rhombohedral PbSrPBr (R3m, #160), +1.5% uniaxial strain along [1-100], other dimensions held by r2SCAN+rVV10 → mean electron mass 0.28 m_e
thortveitite-type manganese(II) pyrophosphate by r²SCAN → energy of formation -2.40 eV/atom
cubic Ni2SiGe (Fm-3m, #225), at 8 GPa by SCAN → volume 11.2 Å³/atom
B11 TiAu (P4/nmm), -3% biaxial strain in the (110) plane by AM05 → density of states within about 0.2 eV of the Fermi level 0.507 states/eV per atom, mean Fermi velocity 4.069 10⁵ m/s, energy relative to the unstrained cell 34.83 meV/atom, mean in-plane stress, positive in tension -12.12 GPa
C2N2S (Cmce) by PET-OMAD-S+D3(BJ) (machine-learned potential) → volume 18.2 Å³/atom; vs experimental value: C2N2S (Pbca): volume = 18.88 Å³/atom (diffraction)
tetragonal BaYFeNiO5 (P4mm, #99) by PET-OMat-S (machine-learned potential) → bulk modulus 129 GPa
trigonal HfSn4Se10 (P-3m1, #164), -1% biaxial strain in the (0001) plane by r2SCAN+D3(BJ) → hole mass (harmonic mean over directions) 0.309 m_e, energy relative to the unstrained cell 2.363 meV/atom, mean in-plane stress, positive in tension -1.427 GPa
Cu3Au-type VPt3 by r²SCAN → bulk modulus 251 GPa
trigonal NaLiNb2Te4 (P-3m1, #164) by r²SCAN → lowest optical phonon at the zone centre (negative if imaginary) 33.96 cm⁻¹
tetragonal HfTiRhCu3 (P4mm, #99) by SevenNet-l3i5 (machine-learned potential) → elastic constant C44 49.88 GPa, Poisson's ratio (Hill average) 0.369
rhombohedral ZnCN2 (zinc cyanamide) (R-3m, #166), +1% uniaxial strain along [1-100] by vdW-DF2 → volume 11.8 Å³/atom; vs experimental value: unstrained ZnCN2 (I-42d): volume = 13.16 Å³/atom (293 K, diffraction)
C3H9ClSi (P21/m) by rVV10 → mean electron mass 0.53 m_e